Simulation summary

Within DFT-PBEsol, cubic dilithium sulfide (10 GPa) is found to have a volume of 12.7 Å³/atom. In experiments on Li2S (Fm-3m) at ambient pressure, the volume is 15.62 Å³/atom (diffraction).

hexagonal Ta2NbN3 (P-62m, hexagonal) was studied in DFT (r2SCAN), where its volume equals 11.4 Å³/atom.

Within DFT-PBEsol, HfTiC (R3m) is found to have a volume of 14.4 Å³/atom.

Within LAK, cubic HfTi3 (Pm-3m, cubic) is found to have a volume of 19.6 Å³/atom.

Cu3Au-type Pt3Sn (12 GPa) was studied in DFT-PBEsol, where its volume equals 15.4 Å³/atom. Measurements on Pt3Sn (Pm-3m) at ambient pressure find a volume of 16.00 Å³/atom (diffraction).

wurtzite AlN (P63mc) (-1% biaxial strain in the (0001) plane) was studied in DFT-PBEsol, where its volume equals 10.3 Å³/atom. In experiments on unstrained AlN (P63mc), the volume is 10.43 Å³/atom (diffraction).

rock-salt MgSe (Fm-3m) (at 6 GPa) was studied in MACE-MPA-0+D3(BJ) (machine-learned potential), where its volume equals 18.5 Å³/atom.

Within DFT (r2SCAN), InSn3 (I4/mmm) (remark: doubtful) is found to have a volume of 27.1 Å³/atom.

Within SCAN, cubic BAs (F-43m) is found to have a volume of 13.6 Å³/atom. Experiment gives it a volume of 13.63 Å³/atom (diffraction).

Within DFT (LDA), sphalerite (zinc monosulfide) is found to have a volume of 18.7 Å³/atom. In experiments on ZnS (F-43m), the volume is 20.51 Å³/atom (diffraction).

cubic Laves phase ScAl2 was studied in PET-OMAD-S (machine-learned potential), where its volume equals 17.8 Å³/atom.

Heusler HfPd2Al was studied in DFT (r2SCAN), where its volume equals 16.2 Å³/atom.

rhombohedral B4C3 (R-3m, rhombohedral) was studied in r2SCAN+D3(BJ), where its volume equals 6.3 Å³/atom.

rhombohedral MgZnSe2 (R-3m, rhombohedral) ((0001) plane strained biaxially by +2%) was studied in DFT-PBEsol, where its volume equals 19.8 Å³/atom.

trigonal AlB2N2P (P3m1, trigonal) ((0001) plane strained biaxially by +0.75%) was studied in DFT (LDA), where its volume equals 9.4 Å³/atom.

Within DFT (r2SCAN), caesium silver antimony chloride double perovskite (4 GPa) is found to have a volume of 27.6 Å³/atom. In experiments on Cs2AgSbCl6 (Fm-3m) at ambient pressure, the volume is 30.32 Å³/atom (213 K, diffraction).

CuAu-ordered GaAlAs2 (P-4m2) (+1.6% uniaxial strain along [001]) was studied in CHGNet 0.3.0 (machine-learned potential), where its volume equals 23.7 Å³/atom.

rock salt lead monotelluride was studied in DFT (r2SCAN), where its volume equals 34.7 Å³/atom. When it is measured, the volume is 33.73 Å³/atom (diffraction).

Within r2SCAN+rVV10, rhombohedral potassium metaniobate is found to have a volume of 12.9 Å³/atom. Measurements on KNbO3 (P4mm) find a volume of 12.98 Å³/atom (diffraction).

Within DFT (LDA), tetragonal Al2SbAs (P-4m2, tetragonal) is found to have a volume of 25.2 Å³/atom.

zinc blende beryllium selenide (F-43m, cubic) was studied in MACE-MPA-0+D3(BJ) (machine-learned potential), where its volume equals 17.2 Å³/atom.

Within MACE-MPA-0 (machine-learned potential), BPSe4 (I-4) is found to have a volume of 24.9 Å³/atom.

hexagonal SrZn5 (P6/mmm, hexagonal) was studied in PBEsol+D3(BJ), where its volume equals 16.9 Å³/atom. Experimentally, SrZn5 (Pnma) has a volume of 19.59 Å³/atom (diffraction).

B11 ZrAg (P4/nmm) was studied in DFT (r2SCAN), where its volume equals 20.0 Å³/atom. In experiments on it, the volume is 19.85 Å³/atom (diffraction).

2H-YCuO2 (P6_3/mmc, hexagonal) was studied in DFT-PBEsol, where its volume equals 15.1 Å³/atom.

tetragonal Sn2TeSe (P4/mmm, tetragonal) was studied in DFT-PBE, where its volume equals 30.4 Å³/atom.

Within DFT-PBEsol, Ti2CGe MAX phase (P6_3/mmc, hexagonal) (-0.75% uniaxial strain parallel to [0001]) is found to have a volume of 13.0 Å³/atom.

cubic MgAg2Al (Fm-3m, cubic) was studied in LAK, where its volume equals 17.8 Å³/atom.

Within DFT (r2SCAN), trigonal Ta2TiC3 (P-3m1, trigonal) is found to have a volume of 10.8 Å³/atom.

gamma-MoC (P-6m2) was studied in PET-OMAD-S (machine-learned potential), where its volume equals 10.2 Å³/atom.

Within DFT-PBEsol, antifluorite Na2S (Fm-3m) is found to have a volume of 22.9 Å³/atom. Experimentally, it has a volume of 23.39 Å³/atom (diffraction).

rock salt strontium monosulfide (Fm-3m, cubic) (1 GPa) was studied in DFT (r2SCAN), where its volume equals 27.1 Å³/atom. When SrS (Fm-3m) at ambient pressure is measured, the volume is 27.26 Å³/atom (diffraction).